crystal	symmetry	system	method	remark	result	expt.
Ti3C2N	C2/m	Mo_{Ti} (site 2 of 2), on 1 of 15 sublattice sites	r2SCAN+D3(BJ)-ATM+SOC	doubtful: it includes the strain energy of another functional's geometry	ΔE_sub 2.35 eV	-
ZrTiGe2O8	Cmm2	(100) surface, 9.6 Å film	HSE06	-	surface energy per unit area 1.02 J m-2	-
BaMgF4	Cmc21	(010) surface, 7.3 Å film	HSE06	-	computed smallest direct gap 8.578 eV	bulk BaMgF4 (Cmc21): optical gap = 9.5 eV (absorption onset from transmission and excitation spectra)
Ca2MgPAs	Cmc21	neutral As vacancy, 30-atom cell	PBEsol	doubtful	total spin moment per cell 0.489 μB; max. atomic spin moment m_s 0.029 μB	-
SrScAgTe3	P2_1/m	Cd_{Ag}, on 1 of 4 sublattice sites	r²SCAN	-	ΔE_sub 0.51 eV	-
WRh	P4/mmm	(101) slab, 8.9-Å-thick slab	r²SCAN	-	average DOS within approximately ±0.2 eV of the Fermi level 0.897 states/eV per atom	-
CsTlTe	P3m1	Hg_{Tl}, on 1 of 9 sublattice sites	PBEsol	doubtful	ΔE_sub 0.46 eV	-
Zr3FeCu	C2/m	(100) slab, 15.7-Å-thick slab	HSE06	-	workfunction 2.78 eV	-
Mg2C3	C2/m	(100) slab, 9.3-Å-thick slab	N12-SX	-	computed bandgap 1.70 eV	-
BaSrMgAs2	Cmc21	(100) surface, 9.0 Å film	N12-SX	-	VBM depth below vacuum 3.50 eV	-
InAsS4	I-4	Cd_{In}, on 1 of 5 sublattice sites	vdW-DF-C09	doubtful: it includes the strain energy of another functional's geometry	ΔE_sub 1.23 eV	-
CaNiCN	-	(100) slab, ≈9-Å-thick layer, indices in the ordered crystal's lattice basis	PBEsol	-	workfunction 2.98 eV	-
La6Ag5Al	-	(010) film, about 8 Å thick ({110} on the underlying cubic axes), with Zn for the outermost Ag	LDA	-	computed bandgap 0.00 eV	-
CaPtSb	Pnma	Bi_{Sb}, on 1 of 8 sublattice sites	r2SCAN+SOC	-	average DOS within approximately ±0.4 eV of the Fermi level 0.369 states/eV per atom	-
ScBi3S6	P2_1/m	v_{Bi}^× (site 1 of 3), 40-atom simulation cell	HSE06	-	computed largest energy gap near the Fermi level 1.393 eV; computed HOMO-LUMO energy gap ΔE_HL 0.000 eV	-
Ir2Al8Ge	C2/m	-	SCAN+rVV10	doubtful: it includes the strain energy of another functional's geometry	formation energy from the elements -0.57 eV/atom	-
AgCu7	P4/mmm	-	PBEsol	-	average DOS within approximately ±0.2 eV of the Fermi level 0.287 states/eV per atom; Voigt–Reuss–Hill shear modulus 57.25 GPa; E_VRH 153.4 GPa; elastic modulus C11 255.5 GPa; elastic modulus C12 85.74 GPa; elastic modulus C13 142.4 GPa	-
W2Mo8Cr	C2/m	-	PBEsol	-	incompressibility 285 GPa	-
Mg2In3MnS8	R-3m	-	PBEsol	-	average DOS within approximately ±0.4 eV of the Fermi level 0.170 states/eV per atom; spin polarization near E_F 65.43 %; max. atomic spin moment m_s 3.651 μB	-
MoFe3Ir12	P4/mmm	-	TM	not the ground state	average DOS within approximately ±0.4 eV of the Fermi level 0.945 states/eV per atom; spin polarization near E_F 18.73 %; max. atomic spin moment m_s 2.893 μB	-
TaW2Mo	Immm	v_{Ta}^×, 36-atom simulation cell	r²SCAN	-	average DOS within approximately ±0.4 eV of the Fermi level 0.516 states/eV per atom	-
Hf3Zr2N4	C2/m	C_{N} (next to 5 Hf and 1 Zr), C doping level: 25%	r²SCAN	-	average DOS within approximately ±0.4 eV of the Fermi level 0.353 states/eV per atom	-
AmP	Fm-3m	(001) slab, 16.8-Å-thick slab	PBEsol	-	surface energy per unit area 0.92 J m-2	-
HfAgZn	-	(11-20) slab, ~9 Å thick	HSE06	-	workfunction 4.46 eV	-